HSE gives MnTcO3 (R-3) a theoretical band gap of 2.81 eV. HSE predicts that LiMg4B3N6 (Im-3m) has a theoretical band gap of 2.40 eV. r²SCAN predicts that Tc3Ge (R-3m) has a theoretical band gap of 0.00 eV. r2SCAN+rVV10 gives AgRhP2Se6 (C2/c) a theoretical band gap of 1.17 eV. HSE gives PtAu2Br6 (C2/m) a theoretical band gap of 1.45 eV. GGA-PBE gives Heusler Ru2HfSn a theoretical band gap of 0.00 eV. HSE predicts that ordered ReTe1.5S0.5 (P-1) has a theoretical band gap of 1.13 eV. GGA-PBEsol predicts that RaTe2 (C2/c) has a theoretical band gap of 0.25 eV. GGA-PBE predicts that HoCr2B6 (Immm) (remark: 4f levels left out) has a theoretical band gap of 0.00 eV. r2SCAN+U predicts that h-FeScO3 has a theoretical band gap of 1.93 eV. r²SCAN predicts that SmRhZn (Pnma) (remark: 4f levels left out) has a theoretical band gap of 0.00 eV. HSE gives Mn2FeCl6 (Pnnm) a theoretical band gap of 3.91 eV. HSE gives SbB3O6 (C2) a theoretical band gap of 5.24 eV. HSE predicts that 1T-ZrSe2 (P-3m1) has a theoretical band gap of 1.05 eV. Experimentally, it has a band gap of 1.18 eV. GGA-PBE predicts that NiGeP2 (P-1) has a theoretical band gap of 0.00 eV. HSE predicts that Au3NbTe4 (P-43m) has a theoretical band gap of 1.57 eV.